{"formula": "Ag₂SnTe₂Se", "sg": "Cmc2₁, no. 36", "xc": "DFT-r2SCAN", "lattice thermal conductivity along a at 300 K by the Boltzmann equation in r2SCAN [W/(m K)]": 0.63, "lattice thermal conductivity along b at 300 K by the Boltzmann equation in r2SCAN [W/(m K)]": 0.61, "lattice thermal conductivity along c at 300 K by the Boltzmann equation in r2SCAN [W/(m K)]": 0.69, "free path beyond which half of the heat is carried at 300 K by the Boltzmann equation in r2SCAN [nm]": 37.8, "mean lattice thermal conductivity with one isotope of each element at 300 K by the Boltzmann equation in r2SCAN [W/(m K)]": 0.65, "share of the heat-carrying phonons' scattering that is by four-phonon collisions at 300 K by the Boltzmann equation in r2SCAN [%]": 29.9}
{"formula": "AuIrSe4", "sg": "P2/m", "xc": "DFT-r2SCAN", "lattice thermal conductivity along a at 300 K by the Boltzmann equation in r2SCAN [W/(m K)]": 7.64, "lattice thermal conductivity along b at 300 K by the Boltzmann equation in r2SCAN [W/(m K)]": 34.26, "lattice thermal conductivity along c at 300 K by the Boltzmann equation in r2SCAN [W/(m K)]": 10.50, "free path beyond which half of the heat is carried at 300 K by the Boltzmann equation in r2SCAN [nm]": 73.4, "mean lattice thermal conductivity with one isotope of each element at 300 K by the Boltzmann equation in r2SCAN [W/(m K)]": 18.09, "share of the heat-carrying phonons' scattering that is by four-phonon collisions at 300 K by the Boltzmann equation in r2SCAN [%]": 4.8}
{"formula": "zircon (ZrSiO₄)", "experiment": "band gap = 6.5 eV (body-centred tetragonal, approximate experimental value)", "xc": "DFT-HSE06", "computed least direct gap [eV]": 6.79, "computed band gap with spin-orbit coupling [eV]": 6.49}
{"formula": "KSi₃As₃", "sg": "Pbam, no. 55", "xc": "DFT-r2SCAN", "lattice thermal conductivity in its best direction at 300 K by the Boltzmann equation in r2SCAN [W/(m K)]": 5.94}
{"formula": "calcium ferrite-type SrIn₂O₄", "experiment": "band gap = 3.6 eV (tunnel structure)", "xc": "DFT-HSE06", "computed least direct gap [eV]": 3.52, "computed band gap with spin-orbit coupling [eV]": 3.46}
{"formula": "Zr₅As₂Te₄", "sg": "C2/m, no. 12", "xc": "DFT-r2SCAN", "bulk modulus [GPa]": 75}
{"formula": "ordered In₀.₅Al₀.₅Sb", "sg": "P4̄m2, no. 115", "xc": "AMSET without the carriers' screening of phonons (r2SCAN's bands fitted to HSE06's, with spin-orbit coupling)", "Seebeck coefficient with 10¹⁹ electrons per cm³ at 900 K by AMSET [μV/K]": -337, "rate at which polar phonons scatter electrons in the pure crystal at 900 K [per ps]": 29.3}
{"formula": "Y₂IrO₆", "sg": "P2₁/c, no. 14", "case": "(113̄) surface", "xc": "DFT-r2SCAN", "surface energy [J/m²]": 1.01}
{"formula": "GeP2S6", "sg": "R3", "case": "start: r²SCAN", "xc": "G0W0 from r2SCAN", "least direct gap by G0W0 from r2SCAN [eV]": 2.19, "excess of the least direct gap over the band gap by G0W0 from r2SCAN [eV]": 0.22}
{"formula": "ErCrTeO₆", "sg": "P3̄1c, no. 163", "xc": "r2SCAN+U", "formation energy [eV per atom]": -2.43}
{"formula": "Pb(SeO₃)₂", "sg": "P2₁/c, no. 14", "experiment": "Pb(SeO3)2 (monoclinic): density = 5.461 g/cm³ (X-ray diffraction)", "xc": "r2SCAN+rVV10", "density [g/cm³]": 5.44, "energy above competing phases [meV/atom]": 100, "cohesive energy [eV/atom]": 3.72}
{"formula": "CsNb₄O₅F", "sg": "P4/mmm, no. 123", "xc": "DFT-r2SCAN", "formation energy [eV per atom]": -2.51}
{"formula": "Hf₂CoCuGe₂", "sg": "P2₁/m, no. 11", "xc": "DFT-r2SCAN", "volume [Å³ per atom]": 15.4}
{"formula": "Ti₃Ru₄Si", "sg": "R3̄m, no. 166", "xc": "G0W0 from r2SCAN", "inelastic mean free path of electrons at 5 eV by G0W0 [nm]": 1.3}
{"formula": "Zr3B4", "sg": "Immm", "xc": "DFT-r2SCAN", "density [g/cm³]": 6.20, "energy above competing phases [meV/atom]": 37, "states at Fermi level [per eV per atom]": 0.41}
{"formula": "Ga4TeSe3", "sg": "Cm", "case": "window: 700 1400", "xc": "r2SCAN+rVV10", "scattering efficiency of the strongest Raman line between 700 and 1400 cm⁻¹ [10⁻⁹ per cm and steradian]": 0.0, "scattering efficiency of all the Raman lines between 700 and 1400 cm⁻¹, longitudinal ones aside [10⁻⁹ per cm and steradian]": 0.0, "highest vibration at Γ, without the longitudinal shift [cm⁻¹]": 302}
{"formula": "wolframite-type MnMoO₄", "xc": "r2SCAN+U", "free path beyond which half of the heat is carried at 300 K by the Boltzmann equation in r2SCAN+U [nm]": 11.5, "share of the heat-carrying phonons' scattering that is by four-phonon collisions at 300 K by the Boltzmann equation in r2SCAN+U [%]": 5.8}
{"formula": "Sc₃Rh₄Hg", "sg": "R3̄m, no. 166", "xc": "DFT-r2SCAN", "net magnetic moment [μB per atom]": 0.00}
{"formula": "Sc₄PtGa₃", "sg": "I4/mmm, no. 139", "xc": "DFT-r2SCAN", "formation energy [eV per atom]": -0.81}
{"formula": "GaTaN2", "sg": "P63/mmc", "xc": "DFT-r2SCAN", "formation energy [eV per atom]": -0.70}
{"formula": "CaRhAl", "sg": "Pbcm, no. 57", "xc": "isotropic Eliashberg theory in r2SCAN", "superconducting temperature by isotropic Eliashberg theory in r2SCAN, with any correction for spin-orbit coupling [K]": 2.0}
{"formula": "MgCd₂S₃", "sg": "Imm2, no. 44", "xc": "AMSET without the carriers' screening of phonons (r2SCAN's bands fitted to HSE06's, with spin-orbit coupling)", "mobility of electrons at 900 K by AMSET [cm²/(V s)]": 32, "peak power factor with electrons at 900 K by AMSET [μW/(cm K²)]": 3.8, "Seebeck coefficient with 10¹⁹ electrons per cm³ at 900 K by AMSET [μV/K]": -252, "peak figure of merit with electrons at 900 K for an assumed lattice": 0.27, "mobility of electrons at 900 K by AMSET along the second-best axis [cm²/(V s)]": 31, "rate at which polar phonons scatter electrons in the pure crystal at 900 K [per ps]": 212.5}
{"formula": "scheelite-type CaZnF₄", "experiment": "volume = 13.00 Å³/atom (diffraction)", "xc": "DFT-PBEsol", "volume [Å³ per atom]": 12.6}
{"formula": "Ba5Mg4Ag4", "sg": "I4/m", "case": "(130) surface", "xc": "DFT-r2SCAN", "work function [eV]": 2.36}